First-principles data

RhPd$_5$Pt$_2$ (space group I4/mmm, #139) was studied in GGA-PBE, where its atomic volume equals 15.2 Å^3/atom.
Within GGA-PBE, Os$_3$Rh (space group Pm$\bar{3}$m, #221) is found to have a net magnetic moment μ of 0.00 μB/atom.
RbAgUSe$_3$ (space group Cmcm, #63) was studied in GGA-PBE, where its net magnetic moment μ equals 0.00 μB/atom.
Within r²SCAN, PbTiSiO$_5$ (space group C2/c, #15) is found to have a calculated VBM–CBM gap of 2.30 eV.
Within r2SCAN+rVV10, V$_5$O$_4$(PO$_4$)$_2$ (space group P$\bar{1}$, #2) is found to have an atomic volume of 10.1 Å^3/atom.
Experiment gives Ti4P3 (I-43d) a volume of 14.65 Å³/atom (diffraction). Within GGA-PBE, Ti$_4$P$_3$ (space group I$\bar{4}$3d, #220) is found to have an atomic volume of 14.6 Å^3/atom.
LaAgAu (space group Imm2) was studied in r²SCAN, where its E$_{form}$ equals -0.62 eV atom⁻¹.
Cs$_2$PbZnF$_6$ (space group Fm$\bar{3}$m, #225) was studied in GGA-PBE, where its calculated VBM–CBM gap equals 4.11 eV.
TlAgS (space group P6$_3$/mmc, #194) was studied in r²SCAN, where its net magnetic moment μ equals 0.00 μB/atom.
LiZrIrSn (space group F-43m) (start: r²SCAN) was studied in G0W0 from r2SCAN, where its lowest direct QP gap from one-shot GW starting from r2SCAN equals 2.46 eV and its r2SCAN-based G0W0 direct–fundamental gap difference equals 0.48 eV.
Within PBEsol+DMFT at 600 K, Sr$_4$Fe$_4$O$_{11}$ (space group I4/mmm, #139) (double counting: following, kelvin: 600) is found to have a magnetic-ion share of the DOS at whichever edge of that gap has the smaller share of 16 %.
K$_2$NaGaAs$_2$ (space group Ibam, #72) was studied in r2SCAN+rVV10, where its E$_{form}$ equals -0.65 eV atom⁻¹.
Within r2SCAN+rVV10, BaNbO$_2$(OH)$_3$ (space group P1, #1) is found to have a volumetric mass density of 4.80 g cm⁻³, an energy relative to competing phases of 29 meV atom⁻¹ and an E$_{coh}$ of 5.26 eV atom⁻¹.
PtI$_3$Cl (space group P$\bar{1}$, #2) was studied in r2SCAN+rVV10, where its volumetric mass density equals 6.24 g cm⁻³, its energy relative to competing phases equals 13 meV atom⁻¹ and its E$_{coh}$ equals 2.65 eV atom⁻¹.
Sr3Zn2As4 (space group C2/m) was studied in HSE, where its calculated VBM–CBM gap equals 0.00 eV.
Within HSE, PbFCl-type CaHCl (space group P4/nmm) is found to have a calculated minimum direct band gap of 4.97 eV.
In the lab, LiSi (I41/a) shows a density of 1.852 g/cm³. LiSi (lithium monosilicide) (space group I4$_1$/a, #88) was studied in r²SCAN, where its volumetric mass density equals 1.87 g cm⁻³, its energy relative to competing phases equals -8 meV atom⁻¹ and its E$_{coh}$ equals 3.33 eV atom⁻¹.
CsTlBaCl$_4$ (space group I4/mmm, #139) was studied in r²SCAN, where its volumetric mass density equals 4.52 g cm⁻³, its energy relative to competing phases equals 69 meV atom⁻¹ and its E$_{coh}$ equals 3.60 eV atom⁻¹.
Within r²SCAN, NiHfS$_2$ (space group P3m1, #156) (ISPIN = 1) is found to have a G-modulus of 59 GPa and an E of 153 GPa.
Within r²SCAN, CuGeO$_3$ (copper metagermanate) (space group P4/m, #83) is found to have a net magnetic moment μ of 0.00 μB/atom.
When MnBi (P63/mmc) is measured, the formation enthalpy is -19.7 kJ/mol, or -0.102 eV per atom. Within r2SCAN+rVV10, alpha-manganese bismuthide is found to have an E$_{form}$ of -0.05 eV atom⁻¹.
Within HSE, K2Pt3S4 (space group R-3m) is found to have a calculated minimum direct band gap of 2.69 eV, a volumetric mass density of 5.63 g cm⁻³ and an energy relative to competing phases of 11 meV atom⁻¹.
Within r2SCAN+rVV10, KVF6 (space group R-3) is found to have a net magnetic moment μ of 0.00 μB/atom.
Within GGA-PBE, anti-Ruddlesden-Popper Na$_4$OI$_2$ is found to have an E$_{form}$ of -1.27 eV atom⁻¹.